Computed values

the study of doping limits (r²SCAN, against HSE06's band edges) predicts that ZrSn3O8 (space group Pmn2_1) has an n-type Fermi-level limit below E_C of -1.44 eV.
HSE06 gives TaO(AsO4) (space group Cmc2_1) a computed band-gap energy of 4.96 eV.
r2SCAN gives Ac3AlO6 (space group Cmc2_1) an electronic contribution to the dielectric constant from r2SCAN of 3.70.
r2SCAN predicts that V5S8 (space group C2/m) (remark: the magnetic order is undecided) has a net magnetization of 0.10 μB/atom.
r2SCAN gives a (10-13) slab of ScTaFe4 (space group P-6m2) an E_surf of 2.50 J m⁻².
r2SCAN predicts that the (11-1) surface of Li12Mg3Hf2Zr7N18 (space group C2/m) has an E_surf of 2.01 J m⁻².
HSE06 gives monoclinic Cu2SiS3 a computed band-gap energy of 1.76 eV. Experimentally, it has a band gap of 2.56 eV (powder).
r2SCAN predicts that TiNbWBi (space group P4/nmm) has a ρ_calc of 10.82 g/cc, an E_compound − E_competing phases of 76 meV atom⁻¹, an E_coh of 5.43 eV/atom and a density of states at the Fermi level of 0.66 per eV per atom.
the study of a defect (r²SCAN+rVV10, against HSE06's band edges) gives P on S's site in CsSmS2 (space group P63/mmc) a ΔH_f of the defect at E_F = E_VBM + E_g/2 in its most favorable growth limit of 1.51 eV.
r2SCAN gives Ir6Zn (space group I4/mmm) an average volume per atom of 14.1 Å3/atom.
r2SCAN predicts that V4Au2C3 (space group P-6m2) has an average volume per atom of 11.4 Å3/atom.
r2SCAN gives a (1 0 1) slab of L10 PdAu an E_surf of 1.23 J m⁻².